Compound & Space group & Functional & Result & experiment \\
\hline
Y2 Zn6 Zr1 & P6/mmm, No. 191 & r2SCAN & magnetisation 0.046 T; spin polarisation at Fermi level -15 % & - \\
ScNb3In2C2 & P3m1 & r2SCAN & states at the Fermi level per eV per atom of its element (Sc 3d) 0.19; states at the Fermi level per eV per atom of its element (Nb 4d) 0.45; states at the Fermi level per eV per atom of its element (In 5s) 0.009; states at the Fermi level per eV per atom of its element (In 5p) 0.11; states at the Fermi level per eV per atom of its element (C 2p) 0.037 & - \\
Mn1 O5 P1 V1 & P1̄, No. 2 & r2SCAN+U & electron density of states mass 10 m_e; effective density of conduction states at 300 K 7.9e+20 per cm³; distance to the next conduction band of its spin 0.06 eV; hole mass 25 m_e; hole density of states mass 17 m_e; effective density of valence states at 300 K 1.8e+21 per cm³ & - \\
Fe4 W1 Zr1 & F4̄3m, No. 216 & r2SCAN & sizes of spin moments (with spin-orbit coupling, Zr) 0.28 μB; sizes of spin moments (with spin-orbit coupling, Fe) 2.54 μB; net spin moment (with spin-orbit coupling) 9.24 μB per formula unit & - \\
Ir3 La2 Ta1 & R3̄m, No. 166 & r2SCAN & states at the Fermi level per eV per atom of its element (La 5d) 0.40; states at the Fermi level per eV per atom of its element (La 4f) 0.082; states at the Fermi level per eV per atom of its element (Ta 5d) 0.93; states at the Fermi level per eV per atom of its element (Ir 5d) 0.28 & - \\
LaAu10Al2 & Fmmm & r2SCAN & quadrupole coupling size (Al) 1.52 MHz; highest NQR line (Al) 0.411 MHz & - \\
Ag1 Cu2 Mg1 & Pmmn, No. 59 & r2SCAN & bulk modulus 101 GPa & - \\
Tl3Pu2SnTe6 & C2/m & r2SCAN+rVV10 & net moment 0.00 μB/atom & - \\
Co1 Ge1 Mg2 & P6₃/mmc, No. 194 & r2SCAN & resistivity times mean free path along worst axis 461 ×10⁻¹⁶ Ω m² & - \\
Co1 Rh1 Si2 Y1 & I4̄m2, No. 119 & r2SCAN & mean Bader charge (Y) 1.75 e; mean Bader charge (Co) -0.41 e; mean Bader charge (Rh) -1.41 e; mean Bader charge (Si) 0.04 e & - \\
Au1 Pt4 Zn10 & R3̄m, No. 166 & r2SCAN & colour CIELAB (L*) 89; colour CIELAB (a*) 0.00; colour CIELAB (b*) 7; colour CIELAB (C*) 7 & - \\
K2TiF6 & P63mc & r2SCAN & volume 14.9 Å³/atom & K2TiF6 (P-3m1): volume 14.63 Å³/atom (diffraction) \\